First-principles data

| compound | symmetry | system | theory | remark | room-temperature resistivity [uOhm cm] | measured |
|---|---|---|---|---|---|---|
| hR3-CaSi$_2$ | - | under 2 GPa | r2SCAN | doubtful | 41 | CaSi2 (3-layer polytype, R-3m) at ambient pressure: resistivity = 33.2 μΩ cm (polycrystal, 273 K) |
| tetragonal intermetallic CuAl$_4$ | I4/m | - | PBEsol | - | 5 | - |